First-principles data

According to r2SCAN, GeSi₂N₄ [Pm] has a theoretical band gap of 4.01 eV.
According to HSE06@PBE, the (001) Mg₄ZnO₅ surface [Immm] (22.1 Å film) has a theoretical band gap of 3.64 eV.
According to PBEsol, the (100) surface of Cr3B4 [Immm] (5.8 Å film) (remark: doubtful) has a theoretical band gap of 0.00 eV. Experimentally, bulk Cr3B4 (Immm) has a band gap of 0 eV (metallic, no gap).
According to HSE06@PBE, the (010) Ag₂GeS₃ surface [Cmc2₁] (3.5 Å film) has a theoretical band gap of 2.62 eV. Experimentally, bulk Ag2GeS3 (Cmc21) has a band gap of 1.98 eV (optical absorption edge).